1. CuBaGe(11-24) surface in P6$_{3}$/mmc, #194: PBEsol electron work function 3.0 eV
2. VBO4 in P3121: r2SCAN bulk modulus 36 GPa
3. Zr$_{2}$C (dizirconium carbide) in R-3m, #166, (10-14) surface plane: r2SCAN+rVV10 electron work function 3.7 eV
4. CsMgCl$_{3}$ (cesium magnesium trichloride) in P6$_{3}$/mmc, #194: r2SCAN+rVV10 net magnetic moment μ 0.0 Bohr magnetons per atom
5. Cd$_{2}$Ti in P-3m1, #164, face: (0 0 1): PBEsol proportion of the equilibrium crystal habit covered by {001} faces 17 %
6. RhSmO$_{3}$(100) surface in P2$_{1}$/m, #11: r2SCAN+rVV10 (remark: about 1.7 eV less on a face of like energy; 4f levels left out) semilocal IP 4.73 eV, semilocal EA 3.69 eV
7. FeNi$_{4}$O$_{5}$ in I4/m, #87: r2SCAN+U magnetic energy difference ΔE = E$_{other}$ − E$_{FM}$ (lowest-energy other order) -103 meV per magnetic atom
8. SnGa$_{2}$Ta$_{5}$ in Fmmm, #69: r2SCAN formation enthalpy -0.2 eV/atom
9. SnNiLa$_{2}$O$_{6}$ in P2$_{1}$/c, #14: r2SCAN+U maximum local moment m$_{max}$ 1.71 μ_B, J$_{s}$ 0.00 T, magnetic energy difference ΔE = E$_{other}$ − E$_{FM}$ (lowest-energy other order) -5 meV per magnetic atom
10. Nd$_{2}$Se$_{2}$S in Pnma, #62: r2SCAN+rVV10 cell volume per atom 26 Å³ per atom
11. GeSeS in I4$_{1}$/acd, #142: HSE06 calculated E$_{g}$ (direct) 2.87 eV
12. M'-yttrium tantalate in P2/c, #13: HSE06 formation enthalpy -3.4 eV/atom [measured: formation enthalpy = -2067 kJ/mol (M' monoclinic, powder, 298 K, oxide melt solution calorimetry with literature oxide enthalpies)]